PBE predicts that AlB2-type scandium diboride has a volume of 10 Å³ per atom. Experiment gives it a volume of 10.08 Å³/atom (diffraction). AM05 predicts that CsCl-type cesium bromide has a calculated smallest direct gap of 4.451 eV. In the lab, it shows a band gap of 7.3 eV (CsCl type, mostly low-temperature values). WC predicts that calcium cyanamide in R-3m (+1.5% (0001) biaxial strain) has a lowest optical phonon at the zone centre (negative if imaginary) of 254.2 cm⁻¹. LDA gives TiNi2Pt in Fm-3m an energy of formation of -0.5 eV per atom.